DFT (LDA) predicts that ScNi2 [Fd-3m] (remark: without LO-TO splitting) has a highest phonon wavenumber at q = 0 (without LO–TO splitting) of 364 1/cm.
DFT-PBEsol predicts that ordered SrZr$_{0.5}$Ti$_{0.5}$O$_3$ [I4/m] (+1% strain applied along the [001] axis) has a static relative permittivity of 81.
PBE+D3(BJ) gives O1-NiO2 [P-3m1] (-0.75% biaxial strain in the (0001) plane) (remark: doubtful) a static relative permittivity of 15.
DFT-PBE predicts that Na2CoGeO4 [P-3m1] has a D(E) averaged from about 0.2 eV below to about 0.2 eV above E$_F$ of 0.384 states/eV per atom.
BKS (force field) predicts that SiO$_2$ [P6$_2$22] (-0.75% strain applied along the [1$\bar{1}$00] axis) has a strain-induced change in total energy of 0.325 meV/atom and a longitudinal stress in uniaxial tension (+) or compression (−) of -0.993 GPa.
PBE+D4 gives AgCu$_7$O$_4$ [C2/m] a computed minimum direct band gap of 0.437 eV.
DFT-PBEsol predicts that BaAl4 [I4/mmm] (+4.5% biaxial strain in the (001) plane) has a D(E) averaged from about 0.2 eV below to about 0.2 eV above E$_F$ of 0.351 states/eV per atom, a strain-induced change in total energy of 22.77 meV/atom and an average in-plane stress (σ$_{xx}$ + σ$_{yy}$)/2 (tensile > 0) of 3.089 GPa.
PBE+D3(BJ) predicts that AlBNSb [Pmm2] (under 4.5 GPa pressure) (remark: doubtful: the cells may differ in a second way, such as a distortion that only some of them made, so their differences needn't come from the stated change) has a D(E) averaged from about 0.2 eV below to about 0.2 eV above E$_F$ of 0.278 states/eV per atom.
DFT (LDA) predicts that YbZrWO$_6$ [P4mm] has a D(E) averaged from about 0.2 eV below to about 0.2 eV above E$_F$ of 0.593 states/eV per atom.
DFT-PBE gives cubic Na3SbSe4 [I-43m] (+1.2% biaxial strain in the (001) plane) (remark: without LO-TO splitting) a highest phonon wavenumber at q = 0 (without LO–TO splitting) of 242 1/cm.
DFT-PBEsol predicts that Fe$_8$CuNi$_3$ [P$\bar{3}$m1] has a V/N of 11 Å3/atom.
DFT-PBE predicts that a 2D sheet of AgGaSSe (same cell size and shape as InGaSSe) has a mean distance to the closest neighbouring atom of 2.474 Å, a thickness t measured between outermost atomic centres of 4.725 Å and an average distance from the Ag site to its 4 nearest neighbors of 2.515 Å.
PW91 gives LaScO3 [P63/mmc] a computed minimum direct band gap of 3.424 eV. Measurements on LaScO3 (Pnma) find a band gap of 6.0 eV (onset of optical conductivity).
rev-vdW-DF2 predicts that GeBi$_2$Sb$_2$Te$_7$ [P$\bar{3}$m1] (-1.5% strain applied along the [11$\bar{2}$0] axis) has a cell parameter a of 4.340 Å, a lattice constant c of 23.99 Å, a mass density of 6.971 g/cc, a mean distance to the closest neighbouring atom of 3.051 Å, a shortest bond length from Sb to its first coordination sphere of 3.021 Å and a d$_{max}$ from Sb to its first coordination shell of 3.197 Å.
DFT-PBE gives AgInHf$_2$O$_6$ [P4/mmm] a mass density of 8.254 g/cc, a mean distance to the closest neighbouring atom of 2.194 Å, a cell parameter a of 4.069 Å, a lattice constant c of 8.210 Å and an average distance from the Ag site to its 12 nearest neighbors of 3.056 Å.
DFT-PBE gives TmTa4Mn8 [I4/mmm] a cell parameter a of 8.885 Å and a lattice constant c of 4.782 Å.
PET-MAD-S 1.6 (machine-learned potential) gives CoNiGeSi [Pmc2$_1$] (+3% strain applied along the [100] axis) a strain-induced change in total energy of 3.473 meV/atom and a longitudinal stress in uniaxial tension (+) or compression (−) of 3.033 GPa.
PBEsol+D3 gives ordered Sn$_{0.5}$Ge$_{0.25}$Si$_{0.25}$O$_2$ [I$\bar{4}$] ((100) in-plane biaxial strain of +1.5%) a computed band gap of 1.3 eV.
GFN1-xTB (tight binding) gives ordered Sn$_{0.5}$Ge$_{0.5}$ [Imm2] ((100) in-plane biaxial strain of +2.4%) a strain-induced change in total energy of 6.884 meV/atom and an average in-plane stress (σ$_{xx}$ + σ$_{yy}$)/2 (tensile > 0) of 1.851 GPa.
DFT-PBEsol gives HgZn$_2$SeTe$_2$ [P3m1] ((0001) in-plane biaxial strain of -3.6%) a strain-induced change in total energy of 21.44 meV/atom and an average in-plane stress (σ$_{xx}$ + σ$_{yy}$)/2 (tensile > 0) of -3.442 GPa.
DFT-PBEsol predicts that a 2D sheet of Sb$_2$SeTe$_2$ (in-plane strain: -1.5%, biaxial) has a mean distance to the closest neighbouring atom of 2.922 Å, a thickness t measured between outermost atomic centres of 7.334 Å, a shortest bond length from Sb to its first coordination sphere of 2.789 Å and a d$_{max}$ from Sb to its first coordination shell of 3.121 Å.
SevenNet-0 (machine-learned potential) predicts that MgB$_2$TiO$_6$ [R$\bar{3}$] ((11$\bar{2}$0) in-plane biaxial strain of -1.6%) has a strain-induced change in total energy of 4.017 meV/atom and an average in-plane stress (σ$_{xx}$ + σ$_{yy}$)/2 (tensile > 0) of -4.440 GPa.
PBE+D3(BJ) predicts that FePSe3 [R-3] (-1.5% biaxial strain in the (0001) plane) (remark: doubtful) has a D(E) averaged from about 0.2 eV below to about 0.2 eV above E$_F$ of 0.439 states/eV per atom, a strain-induced change in total energy of 3.400 meV/atom and an average in-plane stress (σ$_{xx}$ + σ$_{yy}$)/2 (tensile > 0) of -2.306 GPa.
DFT-PBE predicts that GaAlAsSb [R3m] (at 3 GPa) has a ΔV/V of -4.730 %.